Simulation summary

Q: What does BEEF-vdW give for Ga2ZnCuLa in I-4m2?
A: The density of electronic states g(E) within roughly 0.2 eV on either side of the Fermi level is 0.418 states/eV per atom.

In experiments on bulk CoGeTe (orthorhombic, Pbca), the band gap is 0.6 eV (approximate).
Task: estimate the HISS+SOC result for CoGeTe (001) in Pbca (thickness t = 16.5 Å).
Answer: calculated minimum direct energy gap 1.169 eV

Task: estimate the HSE06 hybrid DFT result for a Ga_{Al} center (site 2 of 2) in Al3Ru6Nb2Ti in C2/m (1 in every 6 substituted).
Answer: density of electronic states g(E) within roughly 0.4 eV on either side of the Fermi level 0.357 states/eV per atom

Q: What does rSCAN give for a Ti_{Si}^{×} center in RuTiSi in Pnma (cell size N_atoms = 24) (remark: doubtful: the average over energy may be far from the value at the Fermi level itself, and can even change the other way)?
A: The density of electronic states g(E) within roughly 0.4 eV on either side of the Fermi level is 0.559 states/eV per atom.

Measurements on LaFe4Cu3O12 (Im-3) find an ordered moment of 4 μB (for Fe, 50 K, neutron powder diffraction).
Q: What does DFT-LDA give for LaFe4Cu3O12 in Im-3?
A: The density of electronic states g(E) within roughly 0.4 eV on either side of the Fermi level is 0.463 states/eV per atom, the electron spin polarization in an energy window around E_F is -28.79 % and the largest on-site spin moment is 2.932 Bohr magnetons.

Task: estimate the MN15 result for a Va_{Se}^{×} center (site 4 of 6) in Cd5Mg3Se8 in Pm (cell size N_atoms = 32).
Answer: calculated largest spacing between adjacent energy levels near the Fermi level 3.711 eV and calculated gap between the highest occupied and lowest unoccupied levels 3.711 eV

Task: estimate the r2SCAN meta-GGA result for a Ge_{Al} center (site 2 of 3) in Al3MoTi4 in P4/mmm (1 in every 12 substituted).
Answer: lattice constant a 4.269 Å, c lattice constant 6.978 Å, average distance from the impurity site to the 12 nearest atoms 2.801 Å and relative variation of the volume per atom -0.282 %

Task: estimate the OFR2 result for CoLa4Cl5 (100) in C2/m (thickness t = 16.0 Å) (remark: doubtful: it includes the strain energy of another functional's geometry).
Answer: γ_surf 0.12 J m⁻²